SnNb2O6 (C2/c), -3.6% uniaxial strain along [100] by r²SCAN+D3(BJ) => static k value 62.2
Ga2AlNAs2 (I-4m2), at 2.5 GPa by HSE12s => computed band-gap energy 0.82 eV
TiNbP2 (P-3m1), on the lattice of TiWP2 by DFT-PBEsol => ρλ along the c-axis 10.07 10⁻¹⁶ Ω m²
TiPtS2Se2 (P3m1) by TM => computed band-gap energy 0.15 eV
Ti₂HfBi (P4/mmm) by DFT-HSE06 (remark: without LO-TO splitting) => highest phonon wavenumber at q = 0 (without LO–TO splitting) 228 cm⁻¹
Sn₄Se₃Te (R3̄m), +0.75% biaxial strain parallel to (0001) by DFT-PBEsol => volume 27.6 A^3/atom
Rb3NbO4 (Imm2) by DFT-r2SCAN => volume 23.7 A^3/atom
Cu₂HfAs₂ (P3̄m1) by LAK => electronic density of states near the Fermi level (within about 0.2 eV) 0.116 states/eV per atom
rutile VO2 (P42/mnm) by DFT-PBEsol (remark: without LO-TO splitting) => highest phonon wavenumber at q = 0 (without LO–TO splitting) 696 cm⁻¹ [lab value: VO2 (low-temperature phase, P21/c): highest zone-centre phonon = 710 cm⁻¹ (infrared-active, E perpendicular to a_m, infrared spectroscopy)]
ZrMoC2 (P63/mmc) by DFT-HSE06 => electronic density of states near the Fermi level (within about 0.2 eV) 0.023 states/eV per atom
ScHfRh₂ (Fm3̄m) by rev-vdW-DF2 => formation energy from the elements -0.95 eV atom⁻¹
magnesium sulphate (MgSO₄) (Pmn2₁) by DFT-r2SCAN (remark: without LO-TO splitting) => highest phonon wavenumber at q = 0 (without LO–TO splitting) 1204 cm⁻¹ [lab value: MgSO4 (Pnma): highest zone-centre phonon = 1256 cm⁻¹ (powder, Raman spectroscopy)]